DFT results

| Formula | Symmetry | System | Functional | Remark | Result | experimental value |
|---|---|---|---|---|---|---|
| Al₂SeS | P-3m1, trigonal | fixed Ga₂SeS cell | GW (G0W0 from PBE) | - | computed Eg^dir 3.290 eV | - |
| VGaP | P-62m | - | MACE-MPA-0 (machine-learned potential) | - | C44 11.17 GPa | - |
| Y2O3 | R-3c | +1.5% biaxial strain in the (0001) plane, other dimensions held | PBE | - | elastic strain energy 7.135 meV/atom; average of the two in-plane principal stresses (tension taken as positive) 5.279 GPa | - |
| WMoS₂Se₂ | Pm, monoclinic | (001) in-plane biaxial strain of +3% | GFN1-xTB (tight binding) | - | hole effective mass mh* harmonically averaged over directions 0.520 m_e; elastic strain energy 18.77 meV/atom; average of the two in-plane principal stresses (tension taken as positive) 5.295 GPa | - |
| SrZrAg₂Pb₂ | P-62m, hexagonal | at 2 GPa | r2SCAN+rVV10 | - | computed bandgap energy 0.0 eV | - |
| MgCd2BeS4 | P3m1 | - | PBEsol | - | electron band mass 0.21 m_e | - |
| cubic K₂SiF₆ | - | - | B3LYP | - | computed Eg^dir 9.575 eV | optical gap = 9.6 eV (powder, 7.3 K, exciton peak in synchrotron VUV luminescence excitation spectrum) |
| α-Si₃N₄ | - | (11-20) in-plane biaxial strain of +1.5% | PET-OMat-S (machine-learned potential) | - | atomic volume 11 Å³ per atom | unstrained Si3N4 (P31c): volume = 10.49 Å³/atom (diffraction) |
| GeSb2S4 | - | sheet | PBEsol | - | mean nearest-neighbor separation 2.631 angstrom; vertical height h between the lowest and highest atoms 9.805 angstrom; a-axis length 3.799 angstrom; mean radius of the first coordination shell around the sulfur site 2.745 angstrom | - |
| Si₆C₄SnGe | P1, triclinic | (001) in-plane biaxial strain of -0.5% | PBEsol | doubtful: it relaxed to a cell whose proportions differ from the given one's by over 8% | near-Fermi-level density of states (DOS, window half-width ≈ 0.4 eV) 0.199 states/eV per atom; elastic strain energy 0.608 meV/atom; average of the two in-plane principal stresses (tension taken as positive) -1.299 GPa | - |
| EuTe | Fm-3m, cubic | - | PET-OMat-S (machine-learned potential) | - | bulk modulus 35 GPa | bulk modulus = 40 GPa (high-pressure compression) |
| Ta₂TiC₃ | P-3m1, trigonal | -3% uniaxial deformation along [0001] | PBEsol | - | atomic volume 10 Å³ per atom | - |
| Ru₂PtNiSi₄ | Pm, monoclinic | - | PBE | - | heat of formation -0.6 eV atom⁻¹ | - |
| CdTiO₂S | P4/mmm, tetragonal | - | optB86b-vdW | - | atomic volume 15 Å³ per atom | - |
| Zr₂Co₂PSb | R3m, rhombohedral | at 1.5 GPa | GW (G0W0 from PBE) | - | computed Eg^dir 1.367 eV | - |
| ZrNbCl6 | Fm-3m | - | PBEsol | - | atomic volume 29 Å³ per atom | - |
| Pb₂CaTa₃O₉ | P4/mmm, tetragonal | (001) in-plane biaxial strain of +1%, no out-of-plane cell relaxation | PBEsol | - | computed bandgap energy 0.0 eV | - |
| hexagonal TiB₂ | - | at 4 GPa | CHGNet 0.3.0 (machine-learned potential) | - | atomic volume 8 Å³ per atom | TiB2 (P6/mmm) at ambient pressure: volume = 8.55 Å³/atom (diffraction) |
| HfSi₃C₂Ge₂ | P3m1, trigonal | at 16 GPa | MACE-MPA-0 (machine-learned potential) | - | atomic volume 14 Å³ per atom | - |
| YCd₄BiO₄ | P4/mmm, tetragonal | - | PBE | - | atomic volume 19 Å³ per atom | - |
| InScN₂ | P3m1, trigonal | - | HSE06 | - | computed bandgap energy 2.5 eV | - |
| NbMo₃C₂N₂ | Pm, monoclinic | - | LDA | - | lowest zone-center optical phonon frequency (negative if imaginary) 168.1 cm^-1 | - |
| Ru3Ir | Imm2 | -0.8% biaxial strain in the (100) plane | PBEsol | - | near-Fermi-level density of states (DOS, window half-width ≈ 0.2 eV) 0.768 states/eV per atom; average electron speed at the Fermi level 6.185 10⁵ m/s; elastic strain energy 4.218 meV/atom; average of the two in-plane principal stresses (tension taken as positive) -6.253 GPa | - |
| InGaPBi | R3m, rhombohedral | - | PET-OMat-S (machine-learned potential) | - | bulk modulus 44 GPa | - |